DFT results

## NaLuPo₂ [R3̄m, #166]
optB88-vdW results
E_form: -1.0 eV/atom

## W₄Cu [I4/m, #87]
WC results
remark: doubtful: it includes the strain energy of another functional's geometry
E_form: 0.3 eV/atom

## V₆GaSb [Pm3̄, #200]
SOGGA11 results
E_form: -0.2 eV/atom

## spinel zinc gallate [Fd3̄m, #227]
DFT (r2SCAN) results
E_form: -2.0 eV/atom

## NbPt₂S₂Se₄ [P3m1, #156]
r2SCAN+rVV10 results
remark: doubtful: it includes the strain energy of another functional's geometry
E_form: -0.6 eV/atom

## SrPbTeO6 [P312]
DFT-PBEsol results
E_form: -1.6 eV/atom

## InGa4P5 [I-4m2]
PET-OMat-S+D3(BJ) (machine-learned potential) results
E_form: -0.3 eV/atom

## Nb₃CrRu₄ [Im3̄m, #229]
AM05 results
E_form: -0.1 eV/atom

## Sr2CdBi2 [Cmc21]
PET-OMat-S (machine-learned potential) results
E_form: -0.7 eV/atom

## WCu₂ [I4/mmm, #139]
BEEF-vdW results
E_form: 0.3 eV/atom

## Ag₂HgPbSTe₃ [Cm, #8]
DFT-PBEsol results
E_form: -0.1 eV/atom

## PbTaNbO₆ [Cm, #8]
rVV10 results
remark: doubtful: it includes the strain energy of another functional's geometry
E_form: -2.6 eV/atom

## In₄NPAs₂ [P4̄m2, #115]
WC results
remark: doubtful: it includes the strain energy of another functional's geometry
E_form: 0.0 eV/atom

## K₂Cd₂SPo₂ [C2/m, #12]
DFT (r2SCAN) results
E_form: -0.9 eV/atom

## La₃Rh₂In₃ [P6̄2m, #189]
DFT-PBEsol results
E_form: -0.6 eV/atom

## Cu2InAlS4 [I-4]
DFT-PBEsol results
E_form: -0.7 eV/atom

## IrCuSn₄ [P4/mmm, #123]
DFT-PBEsol results
E_form: -0.2 eV/atom

## ordered Hg₀.₂₅Zn₀.₇₅Te₀.₂₅Se₀.₇₅ [Pm, #6]
hybrid DFT (HSE06) results
E_form: -0.7 eV/atom

## Ti₄SnPN₂ [P6̄m2, #187]
hybrid DFT (HSE06) results
E_form: -1.3 eV/atom

## PdSn₂ [Fm3̄m, #225]
revTPSS results
E_form: -0.4 eV/atom
experiment: PdSn2 (I41/acd): formation enthalpy = -150 kJ/mol (at 300 K, by direct drop calorimetry)

## LiAlS2 [R-3m]
PET-MAD-S 1.6 (machine-learned potential) results
E_form: -1.3 eV/atom

## MgLa2O4 [Imma]
DFT (r2SCAN) results
E_form: -3.3 eV/atom

## Na₄RaP₂ [R3̄m, #166]
PET-MAD-S 1.6+D3(BJ) (machine-learned potential) results
E_form: -0.6 eV/atom

## ordered InP₀.₆As₀.₄ [I4̄m2, #119]
PET-OMat-S (machine-learned potential) results
E_form: -0.2 eV/atom